Simulation summary

compound  space group  system  experiment  functional  remark  result
InTlBi₂  I4̄2d, tetragonal  -  -  HSEsol  -  atomic volume 38 Å^3/atom
MgIrCuAl  F-43m  -  -  GGA-PBEsol  without LO-TO splitting  highest-frequency Γ mode without LO–TO splitting 339 cm-1
palmierite-type Ba₃Nb₂O₈  R3̄m, rhombohedral  -  -  GGA-PBEsol  without LO-TO splitting  highest-frequency Γ mode without LO–TO splitting 847 cm-1
Sc₂Pd₂Zn  Immm, orthorhombic  -  -  r²SCAN  -  atomic volume 18 Å^3/atom
BaTiV2O8  P-3m1  -  -  GGA-PBEsol  -  atomic volume 15 Å^3/atom
Y₄ZrCu  P4/mmm, tetragonal  -  -  rev-vdW-DF2  doubtful: it includes the strain energy of another functional's geometry  formation energy per atom 0.0 eV atom⁻¹
CrHfAs2  P-3m1  +1% biaxial strain in the (0001) plane  -  r²SCAN  -  electronic density of states near the Fermi level (within about 0.4 eV) 0.434 states/eV per atom; highest zone-center phonon frequency of the computed cell 243.3 cm-1; maximum local spin moment 3.180 μ_B; strain energy 2.071 meV/atom; average in-plane normal stress (+ tensile, − compressive) 1.770 GPa
Tl2ICl  Amm2  -0.5% biaxial strain in the (001) plane  -  HSE  -  theoretical Eg (direct) 2.332 eV
Al₂Sn₂Se₃S  Fmm2, orthorhombic  -  -  LAK  -  electronic density of states near the Fermi level (within about 0.4 eV) 0.284 states/eV per atom
RbMgTlF₄  I4mm, tetragonal  -  -  GGA-PBEsol  -  ε(0) 16
Lu₂Pd₂PBiO₂  P4mm, tetragonal  -  -  GGA-PBEsol  -  compression modulus 80 GPa
SnSi₃Ge₄  Pm, monoclinic  -  -  PET-OMat-S (machine-learned potential)  -  atomic volume 24 Å^3/atom
ScNb2B6  P6/mmm  -  -  PET-OMAD-S (machine-learned potential)  without LO-TO splitting  highest-frequency Γ mode without LO–TO splitting 799 cm-1
AlRhF₆  R3̄, rhombohedral  -3% uniaxial strain along [1-100]  -  GGA-PBEsol  -  ε(0) 5
ZnSnAs₂  R3m, rhombohedral  -  ZnSnAs2 (I-42d): volume 25.04 Å³/atom (diffraction)  CHGNet 0.3.0 (machine-learned potential)  -  atomic volume 27 Å^3/atom
MgCdHg₃S₅  R3m, rhombohedral  -  -  DD-PBE0  -  theoretical Eg (direct) 1.004 eV
KH₂SI  Pmma, orthorhombic  -  -  r²SCAN  -  direction-averaged hole mass mh (harmonic mean) 1.539 m0
1T-PtSe₂  -  +1% uniaxial strain along [11-20]  -  LDA  doubtful: it relaxed to a cell whose proportions differ from the given one's by over 8%  electronic density of states near the Fermi level (within about 0.2 eV) 0.276 states/eV per atom; mean Fermi speed 4.757 10⁵ m/s; strain energy 0.880 meV/atom; stress along the uniaxial loading direction (positive for tension) 1.474 GPa
AlGa₅N₃P₃  Cm, monoclinic  -  -  HSE06+D3(BJ)  -  electronic density of states near the Fermi level (within about 0.4 eV) 0.042 states/eV per atom; formation energy referenced to the R3m phases of Al₂NP and Ga₂NP 16.18 meV/atom
TiNbGeC  P6̄m2, hexagonal  -  -  GGA-PBEsol  -  elastic stiffness constant C33 295.1 GPa; elastic stiffness constant C44 139.9 GPa; Poisson's ratio (Hill) 0.295; longitudinal acoustic velocity (polycrystalline average) 6.649 km/s; isotropic aggregate VS 3.585 km/s; Debye temperature from elastic constants 500.4 K
In₂AlGaP₂Sb₂  Cm, monoclinic  -  -  r²SCAN  -  min. optical phonon freq. at Γ (imag. as negative) 43.84 cm-1
HgAlSF  P3m1, trigonal  -  -  vdW-DF3-opt2  without LO-TO splitting  highest-frequency Γ mode without LO–TO splitting 836 cm-1
Pb₃Zn₂S₅  R3m, rhombohedral  -  -  MS-PBEl  -  direction-averaged hole mass mh (harmonic mean) 0.696 m0
Ni₂CuAl₃  Cmmm, orthorhombic  -  -  GAM  -  atomic volume 12 Å^3/atom